Within r2SCAN+U, Cd2CoTeO6 (P21/c) is found to have a largest atomic moment of 2.62 μB, a magnetisation of 0.00 T and a lead of parallel spins over the best other order of -4 meV per magnetic atom.

Within r2SCAN, ScFeAl (Amm2) is found to have a largest atomic moment of 2.53 μB, a magnetisation of 0.41 T, a size of the spin polarisation at Fermi level of 16 % and a lead of parallel spins over the best other order of 4 meV per magnetic atom.

KCr3S5 (C2/m) was studied in r2SCAN, where its largest atomic moment equals 2.77 μB, its magnetisation equals 0.00 T and its lead of parallel spins over the best other order equals -17 meV per magnetic atom.

Within r2SCAN, Ba7Al10 (R-3m) (remark: the magnetic order is undecided) is found to have a largest atomic moment of 0.04 μB, a magnetisation of 0.02 T and a size of the spin polarisation at Fermi level of 10 %.

Within r2SCAN, Bi7CoGa16S32 (I4) is found to have a largest atomic moment of 2.29 μB and a magnetisation of 0.02 T.

Within r2SCAN, Ce2Co3Ru (R-3m) is found to have a largest atomic moment of 1.65 μB, a magnetisation of 0.00 T and a size of the spin polarisation at Fermi level of 0.00 %.

Within HSEsol, Cs16Ag7Nd8NiBr48 (I4/mmm) (remark: 4f moments left out; the magnetic order is undecided) is found to have a largest atomic moment of 0.94 μB and a magnetisation of 0.00 T.

Within r2SCAN, FeCo4Ni7 (P-1) is found to have a largest atomic moment of 3.06 μB, a magnetisation of 1.39 T, a size of the spin polarisation at Fermi level of 66 % and a lead of parallel spins over the best other order of 78 meV per magnetic atom.

Within r2SCAN, cubic perovskite BaMoO3 (Pm-3m) is found to have a largest atomic moment of 0.82 μB, a magnetisation of 0.00 T, a size of the spin polarisation at Fermi level of 0.00 % and a lead of parallel spins over the best other order of -115 meV per magnetic atom.

Within r2SCAN, WCo23Rh24As24 (Pm) (remark: the magnetic order is undecided) is found to have a largest atomic moment of 1.22 μB, a magnetisation of 0.17 T, a size of the spin polarisation at Fermi level of 35 % and a lead of parallel spins over the best other order of -1 meV per magnetic atom.

Within r2SCAN, Sc6NpO12 (R-3) (remark: the magnetic order is undecided) is found to have a largest atomic moment of 1.01 μB, a magnetisation of 0.05 T and a lead of parallel spins over the best other order of 0.0 meV per magnetic atom.

Hf3Fe8Al (R3m) was studied in r2SCAN, where its largest atomic moment equals 2.43 μB, its magnetisation equals 1.04 T, its size of the spin polarisation at Fermi level equals 13 % and its lead of parallel spins over the best other order equals 35 meV per magnetic atom.

BaMn8O16 (P2/c) was studied in r2SCAN+U, where its largest atomic moment equals 3.22 μB, its magnetisation equals 0.00 T and its lead of parallel spins over the best other order equals -3 meV per magnetic atom.

Within r2SCAN+U, NiPt3O6 (Cmmm) is found to have a largest atomic moment of 1.73 μB, a magnetisation of 0.00 T and a lead of parallel spins over the best other order of -4 meV per magnetic atom.

Within r2SCAN, CrPt2 (I4/mmm) is found to have a largest atomic moment of 2.82 μB, a magnetisation of 0.00 T, a size of the spin polarisation at Fermi level of 0.00 % and a lead of parallel spins over the best other order of -380 meV per magnetic atom.

TaMnRu2 (Fm-3m) was studied in r2SCAN, where its largest atomic moment equals 3.83 μB, its magnetisation equals 0.00 T, its size of the spin polarisation at Fermi level equals 0.00 % and its lead of parallel spins over the best other order equals -6 meV per magnetic atom.

Gd2CoSn6 (Cmmm) was studied in r2SCAN, where its largest atomic moment equals 7.16 μB, its magnetisation equals 0.00 T, its size of the spin polarisation at Fermi level equals 0.00 % and its lead of parallel spins over the best other order equals -9 meV per magnetic atom.

Hf4MnN2 (Cmcm) was studied in r2SCAN, where its largest atomic moment equals 2.45 μB, its magnetisation equals 0.00 T, its size of the spin polarisation at Fermi level equals 0.00 % and its lead of parallel spins over the best other order equals -88 meV per magnetic atom.

Within r2SCAN, Pd4Zn (R-3m) (remark: the magnetic order is undecided) is found to have a largest atomic moment of 0.29 μB, a magnetisation of 0.00 T, a size of the spin polarisation at Fermi level of 0.00 % and a lead of parallel spins over the best other order of 0.0 meV per magnetic atom.

Ba3Fe3N5 (P-1) was studied in r2SCAN, where its largest atomic moment equals 2.75 μB, its magnetisation equals 0.00 T and its size of the spin polarisation at Fermi level equals 0.00 %.

UNbC2 (R-3m) was studied in r2SCAN, where its largest atomic moment equals 1.14 μB, its magnetisation equals 0.00 T, its size of the spin polarisation at Fermi level equals 0.00 % and its lead of parallel spins over the best other order equals -27 meV per magnetic atom.

Within r2SCAN, YbCoO3 (Pnma) (remark: the magnetic order is undecided) is found to have a largest atomic moment of 0.91 μB and a magnetisation of 0.23 T.

τ-boride Co20Al3B6 was studied in PBEsol, where its largest atomic moment equals 1.12 μB, its magnetisation equals 0.73 T, its size of the spin polarisation at Fermi level equals 55 % and its lead of parallel spins over the best other order equals 33 meV per magnetic atom. In experiments on Co20Al3B6 (Fm-3m), the ordered moment is 0.6 μB (for Co, thermomagnetic measurement) and the saturation moment per atom is 0.462 μB (tau (Cr23C6 type), per Co atom, extrapolated to 0 K and infinite field).

Within r2SCAN, Rb2V3O8 (P4bm) (remark: the magnetic order is undecided) is found to have a largest atomic moment of 0.61 μB, a magnetisation of 0.05 T and a lead of parallel spins over the best other order of 0.0 meV per magnetic atom.

DyNi47Cu16 (I4/mmm) was studied in r2SCAN (remark: 4f moments left out), where its largest atomic moment equals 0.68 μB, its magnetisation equals 0.43 T, its size of the spin polarisation at Fermi level equals 56 % and its lead of parallel spins over the best other order equals 15 meV per magnetic atom.

Within r2SCAN, La3CrSi6O18 (P312) (remark: the magnetic order is undecided) is found to have a largest atomic moment of 2.52 μB, a magnetisation of 0.09 T and a lead of parallel spins over the best other order of 0.0 meV per magnetic atom.

Within r2SCAN, barium cuprate (Cmcm) is found to have a largest atomic moment of 0.47 μB, a magnetisation of 0.00 T and a lead of parallel spins over the best other order of -72 meV per magnetic atom.

Within r2SCAN, Ti6Tl2O (I4/mmm) is found to have a largest atomic moment of 0.68 μB, a magnetisation of 0.00 T, a size of the spin polarisation at Fermi level of 0.00 % and a lead of parallel spins over the best other order of -52 meV per magnetic atom.

Hg8Cd7WTe8S8 (P1) was studied in r2SCAN+rVV10, where its largest atomic moment equals 0.79 μB and its magnetisation equals 0.02 T.

UWC2 (Pnma) was studied in r2SCAN+rVV10, where its largest atomic moment equals 0.97 μB, its magnetisation equals 0.00 T, its size of the spin polarisation at Fermi level equals 0.00 % and its lead of parallel spins over the best other order equals -6 meV per magnetic atom.

Cu16Zn7CrSn8Se24S8 (P1) was studied in r2SCAN (remark: the magnetic order is undecided), where its largest atomic moment equals 3.32 μB, its magnetisation equals 0.03 T and its lead of parallel spins over the best other order equals 0.0 meV per magnetic atom.

Within r2SCAN, ZnNiAl4O8 (F-43m) (remark: the magnetic order is undecided) is found to have a largest atomic moment of 1.63 μB, a magnetisation of 0.18 T and a lead of parallel spins over the best other order of -4 meV per magnetic atom.